crystal  space group  case  functional  mean atomic volume [Å3/atom]  experimental value
Cs2Na3H5  C2/m  -  DFT-PBEsol  19.9  -
ordered LaHg$_{0.75}$Zn$_{0.25}$  P4/mmm, #123  P = 8 GPa  r²SCAN+SOC  25.4  -
Ba2Bi3  Immm  -1% biaxial strain in the (001) plane  DFT-PBEsol  37.0  unstrained Ba2Bi3 (Immm): volume = 38.43 Å³/atom (293 K, diffraction)
Cs3TlIn2O6  C2/m  -  DFT (LDA)  16.9  -
Pd3In  Pm-3m  +1.5% biaxial strain in the (111) plane  OFR2  16.0  -
Na$_{2}$AgAuTe$_{2}$  P$\bar{6}$m2, #187  -  optB88-vdW  27.4  -
W5Cu  Cmmm  -  DFT-r2SCAN  15.4  -
Ba$_{3}$OS$_{2}$  P$\bar{3}$m1, #164  -  BEEF-vdW  29.4  -
BaInBi  P3m1, #156  -  DFT-PBEsol  36.3  -
HgBe$_{2}$S$_{2}$Se  R3m, #160  -  HISS+SOC  18.3  -
H-lanthanum borate  -  -  DFT-r2SCAN  12.8  volume = 12.86 Å³/atom (diffraction)
In$_{4}$NAs$_{3}$  P3m1, #156  P = 6 GPa  r²SCAN+SOC  23.1  -